Calculated properties

CsTl(NO3)2 (R3m), gap: HSE06, wavelength: 589, thickness: 500 by r²SCAN with independent particles and HSE06's gap, at 589 nm -> refractive index at 589 nm 1.67, birefringence at 589 nm 0.251
scheelite ThGeO4 by r²SCAN with independent particles and HSE06's gap, at 589 nm -> refractive index at 589 nm 1.97 [expt.: ThGeO4 (I41/amd): refractive index 1.954 (at 589 nm, along c, polarizing microscope)]
GaSF (P-6m2), gap: HSE06, wavelength: 589, thickness: 500 by PBE with independent particles and HSE06's gap, at 589 nm -> refractive index at 589 nm 2.18, birefringence at 589 nm 0.505
KZnSiP2 (C2/m), gap: own, wavelength: 589, thickness: 500 by r²SCAN with independent particles and r²SCAN's gap, at 589 nm -> refractive index at 589 nm 3.38, birefringence at 589 nm 0.699
MgNiO3 (R-3), gap: HSE06, wavelength: 589, thickness: 500 by r²SCAN with independent particles and HSE06's gap, at 589 nm (remark: on HSE06's gap) -> refractive index at 589 nm 2.81, birefringence at 589 nm 0.215
TlBiSe2 (R-3m), gap: HSE06, wavelength: 589, thickness: 500 by r²SCAN with independent particles and HSE06's gap, at 589 nm -> refractive index at 589 nm 5.15, birefringence at 589 nm 0.327